RPBE run on BiSbTe3, atomically thin sheet finished: EA = 4.3 eV
GGA-PBEsol run on zinc-blende GaN(110), 11.2 Å thick finished: EA = 4.4 eV [experimental value: GaN (wurtzite, P63mc): electron affinity 4.1 eV (298 K)]
DFT-LDA run on ScInSe3 [P3m1], sheet, 1 layer (remark: doubtful) finished: EA = 4.3 eV
GGA-PBEsol run on α-quartz O2Si(0001) [P3_121, #152], 9.1 Å thick finished: EA = 4.7 eV [experimental value: O2Si (phase not stated): electron affinity 0.9 eV]
GGA-PBE run on ordered GeS0.5Se0.5, atomically thin sheet finished: EA = 3.2 eV
HSE06@PBE run on 1T-HfS2, atomically thin sheet, 1L finished: EA = 4.8 eV
GGA-PBE run on β-Ge3N4(0001) [P6_3/m, #176], 4.7 Å thick finished: EA = 5.8 eV
GGA-PBE run on monoclinic CsLu2RbSe4(010) [C2/m, #12], 10.4 Å thick finished: EA = 2.2 eV
GGA-PBEsol run on rock-salt BrNa(001) [Fm-3m, #225], 11.8 Å thick finished: EA = 2.2 eV [experimental value: BrNa (Fm-3m): electron affinity 0.4 eV (experimental parameter quoted from the review by Poole et al.)]
DFT-LDA run on mohite (Cu2S3Sn), (010) face, 11.4 Å thick finished: EA = 4.9 eV
revTPSS run on In2Ga2AlSb5 [R3m], (11-20) surface, 4.5 Å film finished: EA = 3.7 eV
GGA-PBEsol run on rock-salt MgO(001), 6.3 Å thick finished: EA = 1.8 eV [experimental value: MgO (Fm-3m): electron affinity 1 eV]